(H3O)CF3SO3 (P21/c): theory against experiment

Volume. Experiment gives 11.89 Å³/atom (diffraction). Calculations give 10.67 Å³/atom with r2SCAN+rVV10.